First-principles data

sodium indium gallium selenide Na2InGaSe4 (I-4, No. 82); hybrid DFT (HSE06); calculated smallest direct gap 2.569 eV
Au2 Ba1 Se1 Si1 Te3 (P1, No. 1), +1.6% [100] uniaxial strain; GW (G₀W₀@HSE06); calculated smallest direct gap 1.710 eV
Al3 Ga1 P3 Sb1 (Cm, No. 8), -3% [010] uniaxial strain; DFT (PBEsol); volume 22 Å³/atom
As3 Ba4 K4 P1 (P-43m, No. 215); DFT (PBEsol) (remark: doubtful); mean electronic relative permittivity 6.291; long-wavelength refractive index (mean over directions) 2.508
K1 Li2 S2 Sb1 Se2 (Fmm2, No. 42); DFT (PBEsol); bulk modulus 24 GPa
Al1 B1 N2 (Pc, No. 7); r²SCAN+rVV10; volume 9 Å³/atom
O2 Si1 (C2/m, No. 12); DFT (r2SCAN); density 4.080 g/cm³; mean distance to the nearest neighbour 1.767 Å; lattice constant a 12.87 Å; lattice constant b 2.670 Å; lattice constant c 4.275 Å; β of the conventional cell 92.49 °; vs experimental value: O2 Si1 (amorphous, fused quartz fiber): density 2.2 g/cm³
CrFeIr2 (I-4m2); PET-OMat-S (machine-learned potential); formation energy -0.1 eV/atom
Bi2 S1 Se1 Te1 (P2/m, No. 10); SOGGA11-X; calculated smallest direct gap 2.091 eV
iron cobalt tin germanide Fe8Co2SnGe (I4/mmm, No. 139); DFT (r2SCAN); density 8.307 g/cm³; mean distance to the nearest neighbour 2.521 Å; lattice constant a 4.275 Å; lattice constant c 16.54 Å; mean distance from the Ge site to its 14 nearest neighbours 2.750 Å
rubidium lead zinc fluoride Rb2PbZnF6 (Fm-3m, No. 225); DFT (PBEsol); elastic constant C44 11.17 GPa; Poisson's ratio (Hill average) 0.360; longitudinal speed of sound in a polycrystal 3.962 km/s; transverse speed of sound in a polycrystal 1.855 km/s; elastic Debye temperature 240.2 K
Cu2HgSiSeS2Te (Cm), -1% uniaxial strain along [100]; hybrid DFT (HSE06); lowest optical phonon at the zone centre (negative if imaginary) 21.06 cm⁻¹
Mo2N (I41/amd); PET-OMat-S (machine-learned potential); volume 12 Å³/atom; vs experimental value: volume 11.76 Å³/atom (diffraction)
BaNbP2O8 (C2/m), +2.25% uniaxial strain along [100], other dimensions held; DFT (LDA) (remark: doubtful: a missing or small moment may come from starting with too little spin, or none); density of states within about 0.4 eV of the Fermi level 0.529 states/eV per atom
Ba1 C2 O6 Sr1 (P2_1/m, No. 11); hybrid DFT (HSE06); calculated band gap 6.3 eV
TaV2W3C3 (P3m1); DFT (PBEsol) (remark: without LO-TO splitting); highest zone-center phonon frequency 703 cm-1
Pd5Co intermetallic (P4/mmm, No. 123); DFT (PBEsol) (remark: not the ground state); volume 14 Å³/atom
BaSrZnGe (Amm2); PET-OMat-S (machine-learned potential); lowest optical phonon at the zone centre (negative if imaginary) 69.86 cm⁻¹
C1 Hf1 Mo2 N2 (I4mm, No. 107); hybrid DFT (HSE06); calculated band gap 0.0 eV
molybdenum vanadium carbide Mo2VC (P6_3/mmc, No. 194), constrained to the Ti2VC lattice; DFT (PBEsol); density of states within about 0.2 eV of the Fermi level 0.803 states/eV per atom; spin polarisation near the Fermi level -3.88 %; largest spin moment on one atom 0.635 μB
W2AuPd3 intermetallic (Pmm2, No. 25); r²SCAN+D3(BJ)+SOC; volume 15 Å³/atom
As2 Cu1 O8 Zn2 (P-1, No. 2); hybrid DFT (HSE06); calculated band gap 3.8 eV
LiYSTe (P3m1); DFT (PBEsol); elastic constant C13 25.31 GPa; elastic constant C33 56.05 GPa; elastic constant C44 7.62 GPa; Poisson's ratio (Hill average) 0.337; longitudinal speed of sound in a polycrystal 3.870 km/s; transverse speed of sound in a polycrystal 1.919 km/s
LiTlCl2 (Cmcm), on the lattice of LiTlBr2; DFT (r2SCAN); calculated smallest direct gap 4.220 eV